| Compound | Space group | System | Theory | Remark | Result | observed |
|---|---|---|---|---|---|---|
| monoclinic SrSb₂ (110) surface | P2₁/m, monoclinic | 12.7 Å film | GGA-PBEsol | - | mean density of states in a window of roughly ±0.2 eV centred on EF 0.465 states/eV per atom | - |
| hexagonal InPtCe (101̄0) surface | P6̄2m, hexagonal | 6.5 Å film | GGA-PBEsol | - | average nearest-neighbour interatomic distance 2.810 angstrom; geometric slab thickness excluding atomic radii 5.045 angstrom; minimum interatomic distance 2.720 angstrom | - |
| rhombohedral ZnAg₂La | R3̄m, rhombohedral | - | PET-OMAD-S (machine-learned potential) | - | volume 22 Å³ per atom | - |
| rhombohedral RuMo₃Ge₄ | R3, rhombohedral | - | LAK | doubtful: it includes the strain energy of another functional's geometry | formation energy per atom -0.1 eV/atom | - |
| rhombohedral Ga₈PAs₄Sb₃ | R3m, rhombohedral | Vac_{Sb}⁰ center (site 2 of 3), 48-atom cell | DFT-LDA | doubtful | total magnetization of the cell 0.000 Bohr magnetons; largest atomic spin magnetic moment 0.000 Bohr magnetons | - |
| VZrCN | R-3m | neutral Zr-on-V antisite, 32-atom cell | r²SCAN | - | average outward breathing displacement of the defect's nearest neighbours 0.095 angstrom; maximum atomic displacement in the host lattice 0.189 angstrom | - |
| cubic Ir₂FeMg | Fm3̄m, cubic | - | r²SCAN | - | formation energy per atom -0.3 eV/atom | - |
| monoclinic HgCdSeTe | P2, monoclinic | - | r²SCAN | - | length of lattice vector a 7.728 angstrom; unit-cell edge length b 4.381 angstrom; unit-cell edge length c 10.14 angstrom | - |
| orthorhombic LaScO3 | Pnma | Se substituting for O (4-fold site), 1 in 24 | DFT-LDA | doubtful: it includes the strain energy of another functional's geometry | ΔE_sub 5.6 eV | - |
| tetragonal NiPd₄Fe₃ | I4/mmm, tetragonal | - | HSE | - | net spin moment 1.5 μB per atom | - |
| CuP₄ | - | (010) slab, about 7 Å thick | DFT-LDA | - | electron work function 5.3 eV | - |
| monoclinic LaAcK₂S₄ | P2/m, monoclinic | Vac_{Ac}⁰ center, 32-atom cell | GGA-PBEsol | - | total magnetization of the cell 3 Bohr magnetons; largest atomic spin magnetic moment 0.356 Bohr magnetons | - |
| trigonal Ga₂In₂PSb₃ | P3m1, trigonal | In_{Sb}⁰ center (site 3 of 3), 32-atom cell | r²SCAN | - | average outward breathing displacement of the defect's nearest neighbours -0.024 angstrom; maximum atomic displacement in the host lattice 0.080 angstrom | - |
| monoclinic TiS₃ | P2₁/m, monoclinic | Ir_{Ti} center, 1 in 8 | HSE06+D3(BJ) | - | calculated maximum bandgap in the neighbourhood of the Fermi energy 0.702 eV; calculated occupied-unoccupied gap 0.320 eV; total magnetization of the cell 1 Bohr magnetons; largest atomic spin magnetic moment 0.303 Bohr magnetons | undoped TiS3 (P21/m): band gap 1.0 eV |
| Au2ZnGa2 | P63/mmc | Ag substituting for Au, 1 in 12 | HSE | - | mean density of states in a window of roughly ±0.4 eV centred on EF 0.320 states/eV per atom | - |
| monoclinic Pt₂IrRuLa₈ | P2/m, monoclinic | Vac_{Pt}⁰ center, 24-atom cell, from the pure elements | SOGGA | doubtful: it includes the strain energy of another functional's geometry | energy of formation 2.4 eV | - |